First-principles data

Q: What does optB88-vdW give for Co3NiSi8 in Pm-3m (+1.5% biaxial strain in the (110) plane)?
A: The electronic density of states near the Fermi level (within about 0.4 eV) is 0.324 states/eV per atom, the elastic strain energy is 5.408 meV per atom and the avg. in-plane stress (+ = tension) is 4.247 GPa.

Q: What does PBEsol give for orthorhombic WAlSe2S2 in Cmmm?
A: The electronic density of states near the Fermi level (within about 0.4 eV) is 0.555 states/eV per atom and the maximum zone-centre phonon frequency ω_max of the modelled cell is 425.8 cm-1.

Task: estimate the HSE06 result for tetragonal Ta3TiV2C6 in P4mm.
Answer: electronic density of states near the Fermi level (within about 0.4 eV) 0.338 states/eV per atom

Q: What does r2SCAN give for tetragonal dihafnium nitride in P42/mnm?
A: The electronic density of states near the Fermi level (within about 0.4 eV) is 0.381 states/eV per atom and the maximum zone-centre phonon frequency ω_max of the modelled cell is 559.4 cm-1.

Q: What does r²SCAN+SOC give for Sr2InSi in C2?
A: The electronic density of states near the Fermi level (within about 0.4 eV) is 0.373 states/eV per atom.

Q: What does HSE06 give for trigonal Ti3V3Al2C4 in P-3m1?
A: The electronic density of states near the Fermi level (within about 0.4 eV) is 0.286 states/eV per atom.

Q: What does r²SCAN+rVV10 give for WNbS2TeSe in Pm?
A: The electronic density of states near the Fermi level (within about 0.4 eV) is 0.377 states/eV per atom and the maximum zone-centre phonon frequency ω_max of the modelled cell is 398.7 cm-1.

Task: estimate the PBEsol result for orthorhombic TaVMn2 in Cmmm (remark: doubtful: it relaxed to a cell whose proportions differ from the given one's by over 8%).
Answer: electronic density of states near the Fermi level (within about 0.4 eV) 0.476 states/eV per atom and maximum zone-centre phonon frequency ω_max of the modelled cell 345.4 cm-1

Q: What does rVV10 give for tetragonal ZrNbSn in I4/mmm?
A: The electronic density of states near the Fermi level (within about 0.4 eV) is 0.622 states/eV per atom.

Q: What does PBEsol give for tetragonal La3CuGa2 in P4/mmm?
A: The electronic density of states near the Fermi level (within about 0.4 eV) is 0.851 states/eV per atom and the maximum zone-centre phonon frequency ω_max of the modelled cell is 155.0 cm-1.

Q: What does PBEsol give for monoclinic Ti6Al3C2N in Cm ((010) plane strained biaxially by -1.2%)?
A: The electronic density of states near the Fermi level (within about 0.4 eV) is 0.436 states/eV per atom, the elastic strain energy is 4.042 meV per atom and the avg. in-plane stress (+ = tension) is -4.222 GPa.

Task: estimate the HSE06 result for trigonal Zr3V2NbN6 in P3m1.
Answer: electronic density of states near the Fermi level (within about 0.4 eV) 0.423 states/eV per atom

Task: estimate the LDA result for hexagonal BaP in P-62m (lattice fixed to that of CaP).
Answer: electronic density of states near the Fermi level (within about 0.4 eV) 0.382 states/eV per atom

Task: estimate the HSE06 result for Ti5VC3N3 in P3m1.
Answer: electronic density of states near the Fermi level (within about 0.4 eV) 0.269 states/eV per atom

Task: estimate the HSE06 result for Ag2Cu3Al2 in C2/m.
Answer: electronic density of states near the Fermi level (within about 0.4 eV) 0.217 states/eV per atom

Q: What does r2SCAN give for orthorhombic ordered NbSe0.5S0.5 in Pmm2?
A: The electronic density of states near the Fermi level (within about 0.4 eV) is 0.578 states/eV per atom, the maximum zone-centre phonon frequency ω_max of the modelled cell is 368.9 cm-1 and the mixing enthalpy with respect to P-6m2 NbS and P-6m2 NbSe is -12.62 meV per atom.

Task: estimate the HLE17 result for orthorhombic HfPdSn in Cmcm.
Answer: electronic density of states near the Fermi level (within about 0.4 eV) 0.639 states/eV per atom

Q: What does r2SCAN give for Zr4TaAl in Amm2?
A: The electronic density of states near the Fermi level (within about 0.4 eV) is 0.994 states/eV per atom and the maximum zone-centre phonon frequency ω_max of the modelled cell is 274.5 cm-1.

Q: What does optB88-vdW give for TaIr2Cu in Immm?
A: The electronic density of states near the Fermi level (within about 0.4 eV) is 0.539 states/eV per atom.

Task: estimate the r2SCAN result for α-Ti in P63/mmc.
Answer: electronic density of states near the Fermi level (within about 0.4 eV) 1.138 states/eV per atom, Drude plasma energy ħω_p averaged over directions 3.914 eV, Drude ħω_p (ab-plane component) 3.858 eV, ω_p ∥ c 4.022 eV, ρ × λ (directional average) 12.03 10⁻¹⁶ Ω m² and bulk resistivity × MFP, basal plane 13.01 10⁻¹⁶ Ω m²
When it is measured, the plasma energy is 2.52 eV (Drude fit by eye to infrared optical constants).

Q: What does LDA give for monoclinic ordered GeS0.5Te1.5 in Cm?
A: The electronic density of states near the Fermi level (within about 0.4 eV) is 0.474 states/eV per atom.

Task: estimate the LDA result for monoclinic Sr2CaNi3Si6 in C2/m.
Answer: electronic density of states near the Fermi level (within about 0.4 eV) 0.367 states/eV per atom

Q: What does r2SCAN give for orthorhombic Mg6La4CuAg in Fmm2?
A: The electronic density of states near the Fermi level (within about 0.4 eV) is 0.784 states/eV per atom, the maximum zone-centre phonon frequency ω_max of the modelled cell is 260.2 cm-1 and the mixing enthalpy with respect to Pmm2 Mg3La2Ag and Pmm2 Mg3La2Cu is 2.046 meV per atom.

Q: What does OFR2 give for FeCoGe4 in Cmmm?
A: The electronic density of states near the Fermi level (within about 0.4 eV) is 0.332 states/eV per atom, the spin polarization near E_F is 37.45 % and the largest local spin magnetic moment μ_spin is 0.664 μB.